DFT results

Na₂SeS in P6₃mc, no. 186, biaxial ε_∥ = -0.8%, (101̄0) plane / HSE06 / effective mass of electrons: 0.44 m₀
InGaO₃ in R3m, no. 160 / r²SCAN / volume per atom: 12.2 Å3/atom [measured: InGaO3 (P63/mmc): volume = 11.42 Å³/atom (diffraction)]
FeMnGe in Pmmn, no. 59, biaxial ε_∥ = +1.6%, (001) plane / MACE-MPA-0 (machine-learned potential) / E(ε) − E(0): 5.066 meV/atom / ⟨σ_∥⟩ (tension positive): 3.690 GPa
D023 InPd₃, biaxial ε_∥ = -1%, (110) plane / r²SCAN / electronic DOS in a window of about ±0.2 eV centered on the Fermi energy: 0.345 states/eV per atom / E(ε) − E(0): 2.150 meV/atom / ⟨σ_∥⟩ (tension positive): -2.135 GPa
Co₂RuMgC in P4/mmm, no. 123, biaxial ε_∥ = +3%, (001) plane / SevenNet-0 (machine-learned potential) / E(ε) − E(0): 18.40 meV/atom / ⟨σ_∥⟩ (tension positive): 7.820 GPa
KSbSeTe in R3m, no. 160 / RPA@r²SCAN / formation enthalpy: -0.66 eV/atom
TiCdSi₂O₇ in C2, no. 5 / MACE-MPA-0 (machine-learned potential) / formation enthalpy: -2.70 eV/atom
CoNi₃Hf₄ in Pmmm, no. 47 / PET-OMat-S (machine-learned potential) / compression modulus: 147 GPa
Sn₃Si₂ in R3̄m, no. 166 / vdW-DF-C09 / electronic DOS in a window of about ±0.2 eV centered on the Fermi energy: 0.052 states/eV per atom
CaCuSb in P63/mmc / r²SCAN / volume per atom: 23.5 Å3/atom [measured: volume = 23.29 Å³/atom (diffraction)]
BiLi₃Se₄ in I4/mmm, no. 139 / LDA / calculated E_g: 0.00 eV
Li₄Sr₂Ba in Immm, no. 71 / r²SCAN / formation enthalpy: 0.03 eV/atom
TlRhFeZr in F4̄3m, no. 216 / SCAN / formation enthalpy: -0.19 eV/atom
Cs2TaOBr5 in I4mm, at 6 GPa / HSE06 / volume per atom: 27.3 Å3/atom
C₂₀H₁₈F₂N₂O₄ in P1̄, no. 2, P = 1 GPa / HSE06+D3(BJ) (remark: doubtful: the cell isn't fully relaxed) / calculated E_g: 2.20 eV
InPS in C2/m / rev-vdW-DF2 / calculated direct band gap: 1.075 eV